{"formula": "alpha-LiGaO2", "case": "(11-20) face, 4.4 Å thick film", "xc": "PBEsol", "electron affinity χ [eV]": 3.48}
{"formula": "B8 MgTe", "case": "substitutional selenium on the tellurium site (SeTe), substituted fraction x = 1/24", "xc": "rSCAN", "remark": "doubtful: it includes the strain energy of another functional's geometry", "substitution energy E_sub [eV]": -0.68}
{"formula": "V6IrCo", "sg": "Pm-3, #200", "case": "substitutional iron on the cobalt site (Fe_Co), substituted fraction x = 1/4", "xc": "PBEsol", "density of states N(E) averaged over approximately E_F ± 0.4 eV [states/eV per atom]": 0.879}
{"formula": "InI", "sg": "Cmcm, #63", "case": "(001) face, 7.0 Å thick film", "xc": "PBE", "electron affinity χ [eV]": 3.31}
{"formula": "RbC2N3", "case": "slab model of the (100) surface, ≈9 Å thick, N → P substitution at the outermost N sites", "xc": "PBEsol", "electron affinity χ [eV]": 2.36}
{"formula": "Li2SbNbO6", "sg": "R-3", "case": "neutral Li vacancy, 40-atom cell, from the pure elements", "xc": "LDA", "remark": "doubtful: it includes the strain energy of another functional's geometry", "formation enthalpy [eV]": 5.41}
{"formula": "damiaoite (PtIn2)", "case": "(111) face, 7.3 Å thick film", "xc": "PBE", "work function Φ [eV]": 4.01}
{"formula": "HfZrO4", "sg": "P-4m2", "case": "neutral O vacancy (next to 2 Zr), 24-atom cell, from the pure elements", "xc": "PW91", "formation enthalpy [eV]": 6.05}
{"formula": "hcp Al", "case": "(11-20) face, 11.4 Å thick film", "xc": "PBEsol", "surface energy [J m-2]": 1.13, "experimental value": "Al (fcc, Fm-3m): mean surface energy 1.14 J/m²"}
{"formula": "ordered MoS1.5Se0.5", "sg": "Imm2, #44", "case": "substitutional tungsten on the molybdenum site (WMo) (next to 2 S and 4 Se), substituted fraction x = 1/8", "xc": "HSE06@PBE", "calculated largest E_g near the Fermi energy [eV]": 1.225, "calculated energy of the lowest unoccupied state relative to the highest occupied state [eV]": 1.225, "experimental value": "MoS1.5Se0.5 (alloy, P63/mmc): optical gap 1.79 eV (1 layer, photoluminescence)"}
{"formula": "CsCl-type CoFe", "xc": "PBEsol", "maximum local spin moment [Bohr magnetons]": 2.762, "experimental value": "ordered moment 2.9 μB (for Fe)"}
{"formula": "ordered Si0.5Ge0.5", "sg": "P-6m2, #187", "case": "(0001) face, 12.9 Å thick hydrogen-passivated film", "xc": "PBE", "remark": "doubtful: it includes the strain energy of another functional's geometry", "surface energy γ relative to the bulk crystal and gas-phase H2 [J m-2]": 0.265}
{"formula": "Ge2Si5", "sg": "R3m, #160", "case": "substitutional arsenic on the silicon site (AsSi) (site 3 of 10), substituted fraction x = 1/30", "xc": "SevenNet-l3i5 (machine-learned potential)", "substitution energy E_sub [eV]": 0.40}
{"formula": "beta-Sn3N4", "case": "(0001) face, 5.2 Å thick film", "xc": "RPBE", "electron affinity χ [eV]": 5.20}
{"formula": "YLuHf4Zr2", "sg": "Pmm2", "xc": "PBEsol", "density of states N(E) averaged over approximately E_F ± 0.4 eV [states/eV per atom]": 0.953, "LuHf2Zr–YHf2Zr mixing energy (P-6m2 endmembers as reference) [meV per atom]": 1.886}
{"formula": "TiIrSi2", "sg": "Pmc21, #26", "xc": "r²SCAN", "density of states N(E) averaged over approximately E_F ± 0.2 eV [states/eV per atom]": 0.559}